Computed values

In the lab, ZnS (P63mc) shows a band gap of 3.91 eV (2H, 2 K, gap at Gamma). We ran LDA on wurtzite ZnS (P63mc) and found that its calculated minimum direct energy gap is 2.215 eV.
When a 2D sheet of zirconium(IV) selenide is calculated with PET-MAD-S 1.6+D3(BJ) (machine-learned potential), the frequency of the lowest Γ-point optical mode (negative values denote imaginary frequencies) is 115.2 cm-1.
We ran r²SCAN on OsGa3 (P42/mnm) (remark: doubtful) and found that its average electron effective mass is 0.58 mₑ.
We ran GW (G0W0@LDA) on PtHfS4 (P2/m, No. 10) (ε_biax = +2.4% in the (100) plane) (remark: doubtful: the step to a band edge, which was taken from another method's bands, may not hold here) and found that its calculated minimum direct energy gap is 1.548 eV.
Measurements on SrHfO3 (cubic perovskite, Pm-3m) find a band gap of 6.1 eV. When strontium hafnium oxide (Imma, No. 74) is calculated with PBE0@PBE, the calculated E_gap is 6.5 eV.
When ordered Sc0.5Ga0.5N (R-3m, No. 166) (ε_biax = -0.5% in the (0001) plane) is calculated with PBE, the ΔE vs. the undeformed cell is 0.878 meV per atom and the half-trace of the in-plane stress tensor (compression negative) is -2.459 GPa.
Experiment gives AlN (F-43m) a smallest direct gap of 5.93 eV (film, spectroscopic ellipsometry). When aluminium nitride (F-43m, No. 216) (using the GaN cell parameters) is calculated with HSE06, the calculated minimum direct energy gap is 4.450 eV.
When BiKO2 (R-3m, No. 166) is calculated with HSE06@PBE, the calculated E_gap is 1.9 eV.
We ran Stillinger-Weber (force field) on ordered CdS0.5Se0.5 (P3m1, No. 156) ([0001] axis strained uniaxially by +1%) and found that its ΔE vs. the undeformed cell is 0.804 meV per atom and its longitudinal stress in uniaxial tension (+) or compression (−) is 0.983 GPa.
When RhRu9 (P-6m2, No. 187) (ε_biax = +2.4% in the (0001) plane) is calculated with PBEsol, the average DOS within approximately ±0.2 eV of the Fermi level is 0.885 states/eV per atom, the ΔE vs. the undeformed cell is 30.89 meV per atom and the half-trace of the in-plane stress tensor (compression negative) is 14.81 GPa.
We ran r²SCAN on Li2CdFeF7 (Ima2) and found that its highest spin moment of any atom is 4.290 Bohr magnetons.
When MnYF6 (P42/mcm, No. 132) is calculated with PBE+U, the enthalpy of formation is -3.6 eV per atom.
When SrBa2SeO6 (R-3, No. 148) is calculated with LDA, the calculated E_gap is 2.6 eV.
We ran MACE-MPA-0 (machine-learned potential) on WMoNi3Al7 (P312) and found that its volume per atom is 14 Å³ per atom.
In experiments on GaN (P63mc) at ambient pressure, the shear modulus is 120 GPa (isotropic average). In experiments on GaN (wurtzite, P63mc) at ambient pressure, the Young's modulus is 287 GPa. We ran PET-OMat-S (machine-learned potential) on gallium mononitride (P63/mmc, No. 194) (P = 10 GPa) and found that its polycrystalline shear modulus in the Voigt-Reuss-Hill approximation is 92.03 GPa, its Young's modulus (Voigt–Reuss–Hill average) is 239.6 GPa, its c11 is 381.0 GPa, its c12 is 209.2 GPa, its c13 is 136.7 GPa and its c33 is 212.0 GPa.
When WMo3S4Se4 (Pm) (-3% biaxial strain in the (001) plane) is calculated with GFN1-xTB (tight binding) (remark: doubtful: it relaxed to a cell whose proportions differ from the given one's by over 8%), the average electron effective mass is 0.71 mₑ.